Computed values

## Ir3Ni7 (C2/m), neutral Ni vacancy (site 2 of 4), 30-atom cell
PBEsol results
density of states N(E) averaged over approximately E<sub>F</sub> ± 0.4 eV: 1.705 states/eV per atom

## RuCaBa<sub>2</sub>O<sub>6</sub> (Fm-3m, cubic)
r²SCAN+D3(BJ) results
remark: not the ground state
density of states N(E) averaged over approximately E<sub>F</sub> ± 0.4 eV: 0.336 states/eV per atom
spin polarization near the Fermi level: 97.42 %
maximum local spin moment: 1.198 μB

## Pt6Ga8Si (R-3)
HSEsol results
density of states N(E) averaged over approximately E<sub>F</sub> ± 0.4 eV: 0.182 states/eV per atom

## Zn<sub>10</sub>Cu<sub>2</sub>Mg (P-1, triclinic), neutral missing Zn atom (v<sub>Zn</sub>) (14-fold site), 26-atom simulation cell
OFR2 results
density of states N(E) averaged over approximately E<sub>F</sub> ± 0.4 eV: 0.284 states/eV per atom

## CrInCuS<sub>4</sub> (Imma, orthorhombic), Fe dopant on a Cu site (Fe<sub>Cu</sub>), 1 out of 4
r2SCAN results
density of states N(E) averaged over approximately E<sub>F</sub> ± 0.4 eV: 0.382 states/eV per atom
spin polarization near the Fermi level: 50.43 %
total spin magnetic moment of the cell: 15.01 μB
maximum local spin moment: 3.640 μB

## Cu<sub>2</sub>AgPd<sub>3</sub> (P-3m1, trigonal), neutral Pd on the Ag site (Pd<sub>Ag</sub>), 54-atom simulation cell
PBEsol results
density of states N(E) averaged over approximately E<sub>F</sub> ± 0.4 eV: 0.596 states/eV per atom

## face-centered cubic Co
r2SCAN results
density of states N(E) averaged over approximately E<sub>F</sub> ± 0.4 eV: 0.726 states/eV per atom
spin polarization near the Fermi level: -65.20 %
maximum local spin moment: 1.927 μB
experimental value: Co (cubic close-packed (fcc), nanocrystalline, Fm-3m): ordered moment = 1.8 μB (film, 21.6 nm, for Co, 300 K, SQUID magnetometry)

## La2IrPd (P4/mmm), Co substituting for Ir, 1 in 8
optB88-vdW results
density of states N(E) averaged over approximately E<sub>F</sub> ± 0.4 eV: 0.645 states/eV per atom

## In<sub>4</sub>Rh<sub>2</sub>Sc<sub>3</sub> (P-6, hexagonal), Al dopant on an In site (Al<sub>In</sub>) (12-fold site), 1 out of 12
r²SCAN+SOC results
density of states N(E) averaged over approximately E<sub>F</sub> ± 0.4 eV: 0.508 states/eV per atom

## Co11Cu3 (P-6m2), Au substituting for Cu (site 1 of 2), 11.1% Au
r²SCAN+rVV10 results
density of states N(E) averaged over approximately E<sub>F</sub> ± 0.4 eV: 0.745 states/eV per atom
spin polarization near the Fermi level: -63.90 %
total spin magnetic moment of the cell: 59.01 μB
maximum local spin moment: 1.966 μB

## SnCuSb (P3m1, trigonal), neutral missing Sb atom (v<sub>Sb</sub>), 27-atom simulation cell
PBEsol results
density of states N(E) averaged over approximately E<sub>F</sub> ± 0.4 eV: 0.451 states/eV per atom

## W<sub>3</sub>BaSe<sub>3</sub> (P6<sub>3</sub>/m, hexagonal)
r2SCAN results
remark: doubtful
density of states N(E) averaged over approximately E<sub>F</sub> ± 0.4 eV: 0.337 states/eV per atom